compound & symmetry & system & functional & remark & result & expt. \\
\hline
CdZn$_{2}$PBr$_{3}$ & Pm & - & DFT (PBEsol) & - & volume 27.1 Å³ per atom & - \\
NaLa$_{2}$TaS$_{2}$O$_{4}$ & P1 & - & DFT (PBEsol) & - & mean electronic relative permittivity 5.330; long-wavelength refractive index (mean over directions) 2.309 & - \\
YZn$_{3}$InO$_{6}$ & R3m & - & SevenNet-l3i5+D3(BJ) (machine-learned potential) & - & shear modulus (Hill average) 39.91 GPa; Young's modulus (Hill average) 107.9 GPa; elastic constant C11 194.5 GPa; elastic constant C12 124.5 GPa; elastic constant C13 72.37 GPa; elastic constant C33 175.4 GPa & - \\
HfZrMo$_{2}$Si$_{2}$ & Cm & - & PET-MAD-S 1.6 (machine-learned potential) & - & bulk modulus 159 GPa & - \\
GaPO$_{4}$ & I$\bar{4}$ & +1.5% uniaxial strain along [110], other dimensions held & vdW-DF3-opt2 & - & calculated band gap 4.50 eV & unstrained GaPO4 (P3121): band gap = 7.1 eV \\
ordered Al$_{0.5}$In$_{0.375}$Ga$_{0.125}$ & P4/mmm & - & PET-OMat-S (machine-learned potential) & doubtful: it relaxed to a cell whose proportions differ from the given one's by over 8% & shear modulus (Hill average) 6.18 GPa; Young's modulus (Hill average) 17.84 GPa; elastic constant C11 62.97 GPa; elastic constant C12 46.90 GPa; elastic constant C13 45.71 GPa; elastic constant C33 59.24 GPa & - \\
RbLi2As & R-3m & - & PBEsol+D3(BJ) & - & energy of formation -0.59 eV per atom & - \\
Sr$_{3}$Se$_{2}$Te & P$\bar{3}$m1 & on the lattice of Ba3Se2Te & N12 & - & calculated smallest direct gap 1.759 eV & - \\
ScAlRh$_{2}$ & Immm & - & optB88-vdW & - & density of states within about 0.4 eV of the Fermi level 0.242 states/eV per atom & - \\
La$_{2}$PtCuGe$_{2}$ & P$\bar{6}$m2 & - & DFT-LDA & - & density of states within about 0.2 eV of the Fermi level 0.673 states/eV per atom & - \\
InGaSb$_{2}$Se$_{2}$Te$_{4}$ & Pm & - & r2SCAN+D3(BJ) & - & volume 28.9 Å³ per atom & - \\
Sr$_{3}$PbSe$_{4}$ & Pmmm & - & PET-MAD-S 1.6 (machine-learned potential) & - & volume 30.5 Å³ per atom & - \\
RbScS$_{2}$ & P6$_{3}$/mmc & - & HSE06+BSE & - & binding energy of the lowest direct exciton 0.595 eV; energy of the lowest bright exciton 3.068 eV; refractive index at 589 nm with excitons 2.605 & - \\
Ir$_{2}$PdSi$_{2}$ & P4/mbm & - & DFT (PBEsol) & - & density of states within about 0.2 eV of the Fermi level 0.335 states/eV per atom; shear modulus (Hill average) 78.95 GPa; Young's modulus (Hill average) 215.1 GPa; elastic constant C11 351.2 GPa; elastic constant C12 255.3 GPa; elastic constant C13 153.8 GPa & - \\
Rh$_{3}$Cd$_{2}$Sb & P$\bar{3}$m1 & on the lattice of Rh3Zn2Sb & DFT (PBEsol) & without LO-TO splitting & top optical phonon 255 cm⁻¹ & - \\
Co$_{5}$PtNi$_{2}$ & I4/mmm & - & DFT (PBEsol) & - & energy of mixing from Co3Ni and Pt3Ni in the Pm-3m structure -1.39 meV/atom; Poisson's ratio (Hill average) 0.277; longitudinal speed of sound in a polycrystal 5.979 km/s; transverse speed of sound in a polycrystal 3.318 km/s; elastic Debye temperature 493.1 K & - \\
α-Si$_{3}$N$_{4}$ & - & +6.75% shear strain between [0001] and [11-20] & r2SCAN meta-GGA & - & energy relative to the unstrained cell 20.40 meV/atom; shear stress 9.303 GPa & - \\
ordered Hf$_{0.5}$Zr$_{0.5}$Zn & Fm$\bar{3}$m & - & r2SCAN meta-GGA & - & density of states within about 0.2 eV of the Fermi level 0.234 states/eV per atom; mean Fermi velocity 3.948 10⁵ m/s; Drude plasma energy (mean over directions) 2.274 eV; resistivity times mean free path, ρλ (mean over directions) 43.40 10⁻¹⁶ Ω m² & - \\
Ra2AuInO4 & P4/mmm & - & r2SCAN meta-GGA & - & volume 19.1 Å³ per atom & - \\
chalcopyrite ZnSiSb$_{2}$ & - & - & SevenNet-0+D3(BJ) (machine-learned potential) & - & elastic constant C44 9.78 GPa; Poisson's ratio (Hill average) 0.431; longitudinal speed of sound in a polycrystal 3.679 km/s; transverse speed of sound in a polycrystal 1.280 km/s; elastic Debye temperature 144.1 K & - \\
CaSn$_{2}$S$_{3}$ & P$\bar{3}$m1 & - & PET-MAD-S 1.6 (machine-learned potential) & - & lowest optical phonon at the zone centre (negative if imaginary) 28.10 cm⁻¹ & - \\
ordered GaTe$_{0.75}$Se$_{0.25}$ & Pm & - & MS-B86bl & doubtful & mean electron mass 0.09 electron masses & - \\
InAlO3 & Cmc21 & - & rVV10 & - & bulk modulus 71 GPa & - \\
MgO & Fm-3m & +1.2% biaxial strain in the (110) plane & r2SCAN meta-GGA & - & volume 9.4 Å³ per atom & unstrained MgO (Fm-3m): volume = 9.34 Å³/atom (diffraction) \\